| Compound | Symmetry | Case | Theory | Remark | Volume [Å³ per atom] | expt. |
|---|---|---|---|---|---|---|
| monoclinic ruthenium niobium oxide RuNbO4 | #14 | - | MACE-MPA-0 (machine-learned potential) | - | 11.5 | - |
| 2H-CuInO2 | #194 | +1.6% (11-20) biaxial strain | DFT-PBE | - | 14.5 | unstrained CuInO2 (R-3m): volume = 13.60 Å³/atom (diffraction) |
| MgNb2O6 | P42/mnm | - | DFT-PBEsol | - | 11.3 | MgNb2O6 (Pbcn): volume = 11.31 Å³/atom (diffraction) |
| orthorhombic scandium indium nitride Sc7InN8 | #65 | - | DFT-r2SCAN | - | 11.6 | - |
| Ba2TiSnO6 | Pmm2 | +1.6% uniaxial strain along [001] | rigid-ion Morse (force field) | doubtful | 13.5 | - |
| rhombohedral BiSb3Te6 | #160 | uniaxially strained by -1.2% along [1-100] | PBE+D3(BJ) | - | 31.9 | - |
| H2CdO2 | P-3m1 | -1% uniaxial strain along [0001] | DFT (LDA) | - | 9.0 | unstrained H2CdO2 (Cm): volume = 9.85 Å³/atom (diffraction) |
| hexagonal indium nitride InN | #194 | - | DFT-PBE | - | 13.5 | InN (P63mc): volume = 15.39 Å³/atom (diffraction) |
| hexagonal Hf2NiZn3 intermetallic | #194 | - | DFT-PBE | - | 16.2 | - |
| monoclinic copper indium gallium oxide Cu3In2GaO6 | #12 | - | DFT-PBEsol | - | 12.6 | - |
| wurtzite-derived orthorhombic ZnSnN2 | #33 | - | PET-MAD-S 1.6+D3(BJ) (machine-learned potential) | - | 13.3 | - |
| monoclinic zirconium tantalum niobium nitride ZrTa2Nb3N6 | #12 | - | PET-MAD-S 1.6 (machine-learned potential) | - | 11.0 | - |
| orthorhombic tantalum oxide Ta2O5 | #59 | - | DFT (LDA) | - | 13.5 | Ta2O5 (Pmmm): volume = 12.73 Å³/atom (diffraction) |
| Ti5Al2C3 | R-3m | - | DFT-r2SCAN | - | 13.2 | - |
| rhombohedral yttrium indium nitride Y3InN4 | #166 | - | DFT-r2SCAN | - | 14.1 | - |
| orthorhombic In3AsSb2 | #44 | +0.75% (001) biaxial strain | PET-OMAD-S (machine-learned potential) | - | 32.5 | - |